Computed values

formula	space group	system	method	remark	result	observed
Ti<sub>4</sub>ZnCoN<sub>2</sub>	Amm2, orthorhombic	+1.2% biaxial strain in the (010) plane	HSE06	-	calculated bandgap energy 0.00 eV	-
PtCu<sub>3</sub>Al<sub>4</sub>	P4/mmm, tetragonal	-	SOGGA	-	cell volume per atom 13.3 Å^3/atom	-
ordered In<sub>1.5</sub>Al<sub>0.5</sub>AsBi	P3m1, trigonal	-	r²SCAN	-	ΔE<sub>f</sub> -0.18 eV/atom	-
HfNbRh6	P4/mmm	-	HSE06	-	cell volume per atom 14.5 Å^3/atom	-
LaCuS<sub>2</sub>	P3m1, trigonal	-	HISS	-	calculated bandgap energy 3.13 eV	-
ordered Mg<sub>0.75</sub>Cd<sub>0.25</sub>Te	P-43m, cubic	-	r2SCANh	-	calculated bandgap energy 2.90 eV	Mg0.75Cd0.25Te (alloy, F-43m): band gap = 2.8 eV (film)
PtAlGe	F-43m, cubic	-	PBEsol+SOC	-	calculated bandgap energy 0.00 eV	-
TaNiAl	P-6m2, hexagonal	-	HSE06	doubtful: it includes the strain energy of another functional's geometry	ΔE<sub>f</sub> -0.30 eV/atom	-